Calculated properties

When Ti₃VO₈ (space group No. 21) ([100] axis strained uniaxially by -3%) is calculated with r2SCAN, the calculated VBM–CBM gap is 0.00 eV.
When zircon-type LuPO4 (space group I41/amd) (at 10 GPa) is calculated with PBEsol, the a is 6.647 Å, the c-axis lattice parameter is 5.883 Å, the theoretical density is 6.898 g/cc, the average nearest-neighbour interatomic distance is 1.643 Å, the distance from oxygen to the closest atom in its first coordination shell is 1.534 Å and the maximum distance from O to its first-shell neighbors is 1.534 Å. In experiments on LuPO4 (I41/amd) at ambient pressure, the density is 6.53 g/cm³. In experiments on LuPO4 (xenotime, I41/amd) at ambient pressure, a = 6.785, c = 5.947 Å (single crystal, single-crystal X-ray diffraction).
When WC (tungsten carbide) (space group No. 63) ([100] axis strained uniaxially by -1.2%) is calculated with PBEsol, the mean atomic volume is 10.9 Å^3/atom. As measured, unstrained WC (P-6m2) has a volume of 10.38 Å³/atom (diffraction).
When BiSbSe₃ (space group No. 12) is calculated with HSE06 (remark: doubtful: the step to a band edge, which was taken from another method's bands, may not hold here), the calculated minimum direct energy gap is 0.155 eV.
We ran PBE on Sc₅InN₆ (space group No. 12) (+0.8% (001) biaxial strain) and found that its maximum distance from N to its first-shell neighbors is 2.350 Å and its ε_zz (z normal to the (001) plane) is -0.524 %.
When Co₂TiAg (space group No. 25) is calculated with EAM (force field) (remark: doubtful: it relaxed to a cell whose proportions differ from the given one's by over 8%), the B_0 is 137 GPa.
When ordered ZrSi₀.₅Ge₀.₅O₄ (space group No. 47) (-1.5% (010) biaxial strain) is calculated with PBEsol, the m_h* (harmonic average over directions) is 2.322 m₀, the strain energy per atom is 9.380 meV atom⁻¹ and the mean in-plane stress σ_∥ (positive = tensile) is -9.363 GPa.
We ran GFN1-xTB (tight binding) on ordered Sn₀.₁₂₅Si₀.₈₇₅C (space group No. 160) (+3% (0001) biaxial strain) and found that its average electron effective mass is 0.77 m₀.
We ran PBEsol+D3 on ZnSnO₂ (space group No. 99) and found that its mean atomic volume is 15.6 Å^3/atom.
We ran vdW-DF-cx on BN (space group Fm-3m) and found that its B_0 is 378 GPa. As measured, BN (cubic, F-43m) has a bulk modulus of 369 GPa.
We ran PBE on cristobalite-type boron phosphate ([110] axis strained uniaxially by -1.5%) and found that its lowest Γ-point phonon frequency excluding acoustic modes (imaginary reported as negative) is 219.5 cm-1, its ε_∞ (isotropic average) is 2.606 and its directionally averaged long-wavelength refractive index is 1.614. Experiment gives unstrained BPO4 (high-cristobalite type, I-4) a refractive index of 1.597 (at 589 nm, mean index). Experiment gives unstrained BPO4 (tetragonal I-4) an electronic permittivity of 2.7 (single crystal, in the basal plane, 300 K, FTIR reflectivity).
We ran rVV10 on GaInBN₃ (space group No. 38) and found that its average electron effective mass is 0.18 m₀.
When ordered Hf₀.₂₅Zr₀.₂₅Ti₀.₅N (space group No. 47) (+0.8% (010) biaxial strain) is calculated with PW91, the calculated VBM–CBM gap is 0.00 eV.
When Mo6AgS8 (space group R-3) is calculated with PBE, the mean atomic volume is 18.5 Å^3/atom.
When cubic perovskite BaMoO3 (space group Pm-3m) (+3% biaxial strain in the (110) plane) is calculated with MACE-MPA-0 (machine-learned potential), the mean atomic volume is 14.8 Å^3/atom.
When α-bismuth ferrite ((101̄0)-plane biaxial strain: -3%, cell clamped out of plane) is calculated with PBE (remark: not the ground state), the average nearest-neighbour interatomic distance is 2.038 Å, the distance from bismuth to the closest atom in its first coordination shell is 2.379 Å and the maximum distance from Bi to its first-shell neighbors is 2.446 Å.